CaZrNb2O8 (space group I-4m2) was studied in DD-r²SCANH, where its calculated energy band gap equals 5.68 eV. MnS₂ (manganese disulfide) (space group P3̄m1) (+2.4% biaxial strain in the (0001) plane) was studied in DFT (LDA), where its calculated energy band gap equals 0.00 eV. Experimentally, unstrained MnS2 (Pa-3) has a band gap of 2.0 eV (approximate value quoted from Zhou et al.). Sn₃HfO₈ (space group C222) (on the lattice of Sn3GeO8) was studied in DD-RSH-CAM, where its calculated energy band gap equals 6.66 eV. Within hybrid DFT (HSE06), PdO₂F (space group C222₁) is found to have a calculated energy band gap of 0.00 eV. Within GW (G0W0@HSE06), RbCdCl₂Br (space group P4/mmm) (on the lattice of CsCdCl2Br) is found to have a calculated energy band gap of 3.72 eV. CsTaF₆ (cesium hexafluorotantalate) (space group R3̄m) (on the lattice of RbTaF6) was studied in DFT-PBEsol, where its calculated energy band gap equals 6.32 eV. FeI₃ (iron(III) iodide) (space group R3̄) (on the lattice of RuI3) was studied in hybrid DFT (HSE06), where its calculated energy band gap equals 1.04 eV. CsAlF₄ (cesium tetrafluoroaluminate) (space group P4/mbm) (on the lattice of RbAlF4) was studied in HSE06@PBE, where its calculated energy band gap equals 9.81 eV. VReFe₄ (space group F4̄3m) was studied in BEEF-vdW, where its calculated energy band gap equals 0.00 eV. Within optB88-vdW, Ba₆Ni₅Se₁₅ (space group R32) is found to have a calculated energy band gap of 0.00 eV. Within SCAN0, GaAsO4 (space group C2221) is found to have a calculated energy band gap of 6.67 eV. Within hybrid DFT (HSE06), ScRh₄Ga₃ (space group R3̄m) is found to have a calculated energy band gap of 0.00 eV. Within hybrid DFT (HSE06), AgCuCl₆ (space group P312) is found to have a calculated energy band gap of 0.00 eV. ZnTeSe₄ (space group P2/c) was studied in AM05, where its calculated energy band gap equals 0.00 eV. Within hybrid DFT (HSE06), monoclinic copper germanium sulfide (space group Cc) (+3.38% shear strain between [001] and [010]) is found to have a calculated energy band gap of 1.42 eV. In the lab, unstrained Cu2GeS3 (Cc) shows a band gap of 1.59 eV (exciton photoluminescence). Within r²SCAN+rVV10, Mo₃WTe₈ (space group Imm2) (-0.75% biaxial strain in the (010) plane) is found to have a calculated energy band gap of 0.90 eV. MoTlOF₂ (space group P4/mmm) (Pmmm order) was studied in DFT (r2SCAN), where its calculated energy band gap equals 0.00 eV. Within SCAN, Pb₃SiSe (space group Imma) is found to have a calculated energy band gap of 0.00 eV. Ge₃SbO₄F₃ (space group P1) (on the lattice of Ge3PO4F3) was studied in GW (G0W0@HSE06), where its calculated energy band gap equals 4.67 eV. Within HSE06+D3(BJ), PtSn₂Ta₂S₁₀ (space group P3̄m1) (on the lattice of PtSn2V2S10) is found to have a calculated energy band gap of 0.00 eV. Within hybrid DFT (HSE06), Sc₂YAlN₄ (space group Cm) is found to have a calculated energy band gap of 1.38 eV. Within hybrid DFT (HSE06), Ag₂MoBr₆ (space group R3̄) (remark: doubtful) is found to have a calculated energy band gap of 0.35 eV. Within DFT-PBEsol, Sc₅SeP₄ (space group R3̄m) is found to have a calculated energy band gap of 0.00 eV. Within hybrid DFT (HSE06), Mg₂Ni₁₀As₃P (space group C2) (+3% biaxial strain in the (010) plane, other dimensions held) is found to have a calculated energy band gap of 0.00 eV. TaSn₂S₄Se₂ (space group P3m1) was studied in HSE06+D3(BJ), where its calculated energy band gap equals 0.00 eV. Within hybrid DFT (HSE06), MoMnCu₆ (space group P6̄m2) (remark: not the ground state) is found to have a calculated energy band gap of 0.00 eV. Within DFT (LDA), Cs₂Ag₂HfS₄ (space group C222) is found to have a calculated energy band gap of 1.93 eV. Within mBEEF, HfZrV₆Ge₄ (space group Amm2) (-1.2% biaxial strain in the (001) plane) is found to have a calculated energy band gap of 0.00 eV. Sr2GeO2S2 (space group C2/m) was studied in DFT (r2SCAN), where its calculated energy band gap equals 2.67 eV. Within PBE0, Ga₂AlN₃ (space group P3m1) is found to have a calculated energy band gap of 4.52 eV. Experimentally, Ga2AlN3 (alloy, P63mc) has a band gap of 4.09 eV (film, photoluminescence peak). KSnAs (space group P6₃mc) was studied in DFT (r2SCAN), where its calculated energy band gap equals 0.68 eV. In experiments on it, the band gap is 0.65 eV (powder, diffuse reflectance). NaLiWO4 (space group I-4) was studied in WC, where its calculated energy band gap equals 5.06 eV.